Simulation summary

When α-CuInSe$_2$ is calculated with MACE-MPA-0 (machine-learned potential), the volume is 25.4 Å³/atom. Experimentally, it has a volume of 24.26 Å³/atom (diffraction).

When RuNiGe$_4$ (R$\bar{3}$m) is calculated with MACE-MPA-0 (machine-learned potential), the volume is 16.6 Å³/atom.

When A15 V3Si (Pm-3n) is calculated with PBEsol, the volume is 12.5 Å³/atom. Experimentally, it has a volume of 13.15 Å³/atom (diffraction).

When FeTi$_2$Te$_3$Se (Cm) is calculated with PET-OMat-S (machine-learned potential), the lowest optical phonon at the zone centre (negative if imaginary) is 67.18 cm⁻¹.